formula, space group, system, experimental value, theory, remark, result
ordered PbSe0.5S0.5, P-4m2, -, -, r2SCAN, -, mass density 5.746 g cm⁻³; mean distance to the closest neighbouring atom 2.886 Å; cell parameter a 4.772 Å; unit-cell edge length c 6.668 Å; average Pb-site bond length (4 nearest neighbors) 2.912 Å
WVSi2C4, P3m1, -, -, r2SCAN, -, mass density 6.307 g cm⁻³; mean distance to the closest neighbouring atom 1.906 Å; cell parameter a 3.101 Å; unit-cell edge length c 10.72 Å; average V-site bond length (4 nearest neighbors) 1.933 Å
Sn2CdPbS4, P2/m, -, -, r2SCAN, -, mass density 5.919 g cm⁻³; mean distance to the closest neighbouring atom 2.853 Å; cell parameter a 7.044 Å; cell length b 4.083 Å; unit-cell edge length c 7.091 Å; angle between the a and c axes of the conventional cell 109.5 deg
Ag4Au5Mn, P2/m, -, -, r2SCAN, not the ground state, mass density 14.17 g cm⁻³; mean distance to the closest neighbouring atom 2.828 Å; cell parameter a 7.044 Å; cell length b 2.972 Å; unit-cell edge length c 8.495 Å; angle between the a and c axes of the conventional cell 104.2 deg
Mo6Ti7, R-3m, -, -, r2SCAN, -, mass density 6.960 g cm⁻³; mean distance to the closest neighbouring atom 2.663 Å; cell parameter a 5.146 Å; unit-cell edge length c 28.42 Å; average Mo-site bond length (12 nearest neighbors) 2.823 Å
Ag2ZnGeS4, I-42m, -, "a = 5.75, c = 10.343 Å (tetragonal); Ag2ZnGeS4 (tetragonal): density = 4.6799 g/cm³ (calculated from X-ray cell)", r2SCAN, -, mass density 4.673 g cm⁻³; mean distance to the closest neighbouring atom 2.329 Å; cell parameter a 5.322 Å; unit-cell edge length c 12.10 Å; average S-site bond length (4 nearest neighbors) 2.419 Å
InZn6SrBa, P-3m1, P-3m1 order with 100% unlike pairs, -, r2SCAN, -, mass density 6.127 g cm⁻³; mean distance to the closest neighbouring atom 2.788 Å; cell parameter a 6.034 Å; unit-cell edge length c 12.59 Å
C6H14Fe2N4O4Te2, P-1, -, -, HSE06+D3, -, mass density 2.488 g cm⁻³; mean distance to the closest neighbouring atom 1.210 Å; cell parameter a 5.428 Å; cell length b 7.570 Å; unit-cell edge length c 9.558 Å; average distance from the Te site to its first coordination shell 2.149 Å
In2S2Te, R3m, -, -, rev-vdW-DF2, -, mass density 5.543 g cm⁻³; mean distance to the closest neighbouring atom 2.727 Å; cell parameter a 3.911 Å; unit-cell edge length c 28.58 Å; average In-site bond length (6 nearest neighbors) 2.785 Å
PdTa4, Fmmm, -, -, r2SCAN, -, mass density 15.85 g cm⁻³; mean distance to the closest neighbouring atom 2.783 Å; cell parameter a 3.434 Å; cell length b 4.539 Å; unit-cell edge length c 22.32 Å; average Pd-site bond length (12 nearest neighbors) 2.905 Å
Sn2HfS6, P-31m, -, -, r2SCAN+D3(BJ), -, mass density 4.872 g cm⁻³; mean distance to the closest neighbouring atom 2.563 Å; cell parameter a 6.334 Å; unit-cell edge length c 5.966 Å; average Sn-site bond length (6 nearest neighbors) 2.565 Å
Mg2Sn3O8, C2/m, -, -, r2SCAN, -, mass density 5.473 g cm⁻³; mean distance to the closest neighbouring atom 2.035 Å; cell parameter a 10.02 Å; cell length b 6.127 Å; unit-cell edge length c 5.353 Å; angle between the a and c axes of the conventional cell 100.3 deg
Pd5Ag2Sb, I4/mmm, -, -, PBEsol, -, mass density 11.53 g cm⁻³; mean distance to the closest neighbouring atom 2.763 Å; cell parameter a 4.077 Å; unit-cell edge length c 15.08 Å; average Ag-site bond length (12 nearest neighbors) 2.827 Å
Al3Sc2BN6, R3, -, -, PBEsol, -, mass density 3.475 g cm⁻³; mean distance to the closest neighbouring atom 1.804 Å; cell parameter a 5.479 Å; unit-cell edge length c 14.65 Å; average Sc-site bond length (4 nearest neighbors) 2.083 Å
UCs2Br6, Fm-3m, -, a = 11.07 Å (X-ray powder diffraction), PBEsol, -, mass density 4.901 g cm⁻³; mean distance to the closest neighbouring atom 3.003 Å; cell parameter a 11.01 Å; average Cs-site bond length (12 nearest neighbors) 3.891 Å
AlFe2ScO6, P4/mmm, -, -, r2SCAN, -, mass density 4.517 g cm⁻³; mean distance to the closest neighbouring atom 2.007 Å; cell parameter a 5.268 Å; unit-cell edge length c 3.704 Å; average Sc-site bond length (12 nearest neighbors) 2.595 Å